DFT results

PET-MAD-S 1.6 (machine-learned potential) run on As2 La1 Ni1 in No. 129, (001) biaxial strain, ε = +1% finished: volume = 20.5 Å³ per atom
r2SCAN run on C14H18Br2I2N2 in P-1 finished: volume = 13.0 Å³ per atom; vs experimental value: volume = 12.17 Å³/atom (120 K, diffraction)